Simulation summary

* trigonal Ta6CN2 (P312): PBEsol (remark: without LO-TO splitting) highest Γ-point phonon frequency 701 1/cm
* Sr2Ag6Al3Ga (P-6m2): MACE-MPA-0 (machine-learned potential) enthalpy of formation -0.2 eV atom⁻¹
* tetragonal TiCu2Ni2 (I4/mmm): MACE-MPA-0 (machine-learned potential) lowest zone-center optical phonon frequency (negative if imaginary) 131.6 1/cm
* tetragonal Ti4TaCu3 (P4/mmm): HSE06 (remark: doubtful: it relaxed to a cell whose proportions differ from the given one's by over 8%) lowest zone-center optical phonon frequency (negative if imaginary) 60.39 1/cm
* tetragonal Ge3Si5 (P-4m2), (110) biaxial strain, ε = +2.4%: r2SCAN strain energy 11.97 meV per atom, avg. in-plane stress (+ = tension) 3.761 GPa
* orthorhombic CuAsSe (Pnma): PBEsol density of states within about 0.4 eV of the Fermi energy 0.159 states/eV per atom
* tetragonal BaPdSiGe2 (I4mm), (100) biaxial strain, ε = +2%: PBEsol density of states within about 0.2 eV of the Fermi energy 0.376 states/eV per atom, strain energy 6.641 meV per atom, avg. in-plane stress (+ = tension) 2.450 GPa
* AlSiS (R-3m): optB88-vdW mean atomic volume 22 Å³/atom
* tetragonal Sr5Mg (P4/mmm): PET-OMat-S (machine-learned potential) lowest zone-center optical phonon frequency (negative if imaginary) 39.46 1/cm
* hexagonal trilithium phosphide (P6_3/mmc): PBEsol single-crystal elastic constant C33 108.1 GPa, single-crystal elastic constant C44 25.81 GPa, Poisson's ratio (Voigt–Reuss–Hill average) 0.165, polycrystalline longitudinal sound velocity 7.730 km/s, aggregate shear-wave velocity VS 4.895 km/s, Debye temperature (elastic) 659.8 K
* rhombohedral Ga2TeSe (R3m), (0001) biaxial strain, ε = +1.5%: optB88-vdW calculated direct band gap 0.309 eV; vs experimental value: GaTe0.5Se0.5 (alloy, monoclinic, C2/m): band gap 1.8 eV (nanostructure, photoluminescence)
* monoclinic V3Zn6Al2Ga (C2/m), under 8 GPa: r2SCAN mean atomic volume 13 Å³/atom